TmCo2B2C (I4/mmm) by GGA-PBEsol => unit-cell edge length a 3.460 Å, lattice constant c 10.29 Å, crystallographic density D_x 8.642 g/cc, ⟨d_NN⟩ 1.835 Å, minimum interatomic distance 1.496 Å [measured: a = 3.473, c = 10.647 Å (298 K)]
Th5Pb4 (P63/mcm), Sb substituting for Pb (9-fold site), 1 in 16 by r²SCAN => unit-cell edge length a 9.814 Å, lattice constant c 6.643 Å, mean distance between the dopant and its 9 nearest neighbours 3.411 Å, atomic volume change ΔΩ/Ω_0 -0.417 %
Al4N3P (Cmc2_1), oxygen replacing nitrogen (site 1 of 2), 1 in 18 by HSE => unit-cell edge length a 6.685 Å, unit-cell edge length b 11.34 Å, lattice constant c 5.225 Å, mean distance between the dopant and its 4 nearest neighbours 2.008 Å, atomic volume change ΔΩ/Ω_0 -0.036 %
BaS3 (P2_12_12), calcium replacing barium (10-fold site), 1 in 8 by r²SCAN => unit-cell edge length a 8.384 Å, unit-cell edge length b 9.982 Å, lattice constant c 5.061 Å, mean distance between the dopant and its 10 nearest neighbours 3.176 Å, atomic volume change ΔΩ/Ω_0 -2.483 %
Rh6CaAs4 (P-6m2) by r²SCAN => unit-cell edge length a 7.226 Å, lattice constant c 3.775 Å [measured: a = 7.201, c = 3.755 Å (diffraction)]
NiPdMn2Sb2 (R3m), vanadium replacing manganese (4-fold site), under +2% of biaxial strain in the (0001) plane ({111} on the underlying cubic axes), 12.5% V by GGA-PBEsol => unit-cell edge length a 4.294 Å, lattice constant c 20.41 Å, mean distance between the dopant and its 4 nearest neighbours 2.571 Å, atomic volume change ΔΩ/Ω_0 -0.079 %
Ga4PAsSb2 (Cm), tellurium replacing phosphorus (site 1 of 2), 1 in 4 by r²SCAN => unit-cell edge length a 13.77 Å, unit-cell edge length b 4.224 Å, lattice constant c 14.39 Å, mean distance between the dopant and its 4 nearest neighbours 2.726 Å, atomic volume change ΔΩ/Ω_0 3.232 %
MoV3, (100) thin film, about 9 Å thick ({100} on the underlying cubic axes) by GGA-PBEsol => unit-cell edge length a 4.256 Å, unit-cell edge length b 8.453 Å, ⟨d_NN⟩ 2.479 Å, distance between the outermost atomic planes 7.417 Å
PuBr3 (Cmcm) by rVV10 => unit-cell edge length a 4.073 Å, unit-cell edge length b 12.79 Å, lattice constant c 9.215 Å, crystallographic density D_x 6.691 g/cc, ⟨d_NN⟩ 2.979 Å, mean layer spacing 6.398 Å [measured: density = 6.69 g/cm³ (PuBr3 type)]
NbZr4CN4 (R-3m) by r²SCAN => unit-cell edge length a 3.245 Å, lattice constant c 39.43 Å
NpOSe (P4/nmm) by GGA-PBEsol => unit-cell edge length a 3.817 Å, lattice constant c 6.881 Å, crystallographic density D_x 11.00 g/cc, ⟨d_NN⟩ 2.522 Å, minimum interatomic distance 2.283 Å [measured: a = 3.873, c = 6.924 Å (100 K, diffraction)]
CdRb2Se2O6 (R-3m), sulfur replacing oxygen, 1 in 24 by HSE => unit-cell edge length a 5.857 Å, lattice constant c 20.14 Å, average distance from the dopant atom to the nearest neighboring atom 2.144 Å, atomic volume change ΔΩ/Ω_0 3.106 %
MoPAs (C2/m), tellurium replacing phosphorus, 1 in 12 by r²SCAN => unit-cell edge length a 8.854 Å, unit-cell edge length b 3.284 Å, lattice constant c 7.658 Å, mean distance between the dopant and its 6 nearest neighbours 2.700 Å, atomic volume change ΔΩ/Ω_0 2.072 %
L10 PtNi, chromium replacing nickel, 1 in 16 by r²SCAN => unit-cell edge length a 2.709 Å, lattice constant c 3.595 Å, mean distance between the dopant and its 12 nearest neighbours 2.664 Å, atomic volume change ΔΩ/Ω_0 0.541 %
Ga2ZnS4 (P-42m) by HSE => unit-cell edge length a 5.202 Å, lattice constant c 5.431 Å
cubic Laves phase Ni2Sc, zirconium replacing scandium, 1 in 8 by r²SCAN => unit-cell edge length a 6.860 Å, mean distance between the dopant and its 16 nearest neighbours 2.876 Å, atomic volume change ΔΩ/Ω_0 0.258 %
Al7Zn2Sr3 (C2/m) by r²SCAN => unit-cell edge length a 10.01 Å, unit-cell edge length b 5.781 Å, lattice constant c 9.495 Å
BiAgBaSe3 (P2_1/m) by HSE => unit-cell edge length a 8.830 Å, unit-cell edge length b 4.315 Å, lattice constant c 9.511 Å, crystallographic density D_x 6.546 g/cc, ⟨d_NN⟩ 2.871 Å, lattice angle β of the conventional cell 104.6 degrees
gamma-InSe (R3m) by r²SCAN+D3(BJ) => unit-cell edge length a 4.023 Å, lattice constant c 25.30 Å [measured: a = 4, c = 24.946 Å (γ-3R, single crystal)]
MoTa2Si2 (P4/mbm), aluminum replacing silicon, 1 in 12 by r²SCAN => unit-cell edge length a 6.569 Å, lattice constant c 3.538 Å, mean distance between the dopant and its 9 nearest neighbours 2.626 Å, atomic volume change ΔΩ/Ω_0 0.569 %
Ga3AlN2As2 (Cm) by r²SCAN => unit-cell edge length a 13.47 Å, unit-cell edge length b 3.547 Å, lattice constant c 6.186 Å, crystallographic density D_x 5.236 g/cc, ⟨d_NN⟩ 2.082 Å, lattice angle β of the conventional cell 117.3 degrees
Ga2PdPtLa (Cmme), silver replacing platinum, 1 in 6 by r²SCAN => unit-cell edge length a 6.149 Å, unit-cell edge length b 6.383 Å, lattice constant c 10.05 Å, mean distance between the dopant and its 5 nearest neighbours 2.640 Å, atomic volume change ΔΩ/Ω_0 0.747 %
Sn2Be2PAs3 (C2), silicon replacing phosphorus, 1 in 6 by r²SCAN => unit-cell edge length a 12.47 Å, unit-cell edge length b 5.565 Å, lattice constant c 5.574 Å, mean distance between the dopant and its 2 nearest neighbours 2.247 Å, atomic volume change ΔΩ/Ω_0 0.296 %
BaH2Sn2O4 (P2_1/m) by r²SCAN => unit-cell edge length a 7.243 Å, unit-cell edge length b 5.776 Å, lattice constant c 7.610 Å
Rb2Se5 (C2/m) by r²SCAN => unit-cell edge length a 11.06 Å, unit-cell edge length b 8.556 Å, lattice constant c 5.207 Å
W2Se3Te (P3m1), antimony replacing tellurium (site 2 of 2), 16.7% Sb by r²SCAN+rVV10 => unit-cell edge length a 3.355 Å, lattice constant c 26.89 Å, mean distance between the dopant and its 3 nearest neighbours 2.779 Å, atomic volume change ΔΩ/Ω_0 -0.323 %
In8P5Sb3 (Pm) by r²SCAN => unit-cell edge length a 8.724 Å, unit-cell edge length b 4.345 Å, lattice constant c 12.29 Å
AuYSi (P6_3mc), zirconium replacing yttrium, 1 in 8 by GGA-PBEsol => unit-cell edge length a 4.224 Å, lattice constant c 7.668 Å, mean distance between the dopant and its 12 nearest neighbours 3.049 Å, atomic volume change ΔΩ/Ω_0 -1.191 %
Zr3HfSe8 (R-3m) by HSE06+D3 => unit-cell edge length a 7.535 Å, lattice constant c 19.46 Å, crystallographic density D_x 5.643 g/cc, ⟨d_NN⟩ 2.670 Å, mean layer spacing 6.488 Å
In2S3 (Fddd) by r²SCAN => unit-cell edge length a 7.537 Å, unit-cell edge length b 10.77 Å, lattice constant c 22.73 Å, crystallographic density D_x 4.690 g/cc, ⟨d_NN⟩ 2.578 Å, minimum interatomic distance 2.569 Å [measured: In2S3 (β, I41/amd): density = 4.63 g/cm³ (300 K)]
BaSr2Sc2O6 (I4/mmm), Ca substituting for Sr, 1 in 6 by r²SCAN => unit-cell edge length a 4.094 Å, lattice constant c 20.59 Å, average distance from the dopant atom to the nearest neighboring atom 2.236 Å, atomic volume change ΔΩ/Ω_0 -0.567 %
Sn4CuRu (Fmmm), lead replacing tin, 1 in 16 by r²SCAN => unit-cell edge length a 9.357 Å, unit-cell edge length b 9.405 Å, lattice constant c 11.09 Å, mean distance between the dopant and its 13 nearest neighbours 3.214 Å, atomic volume change ΔΩ/Ω_0 0.877 %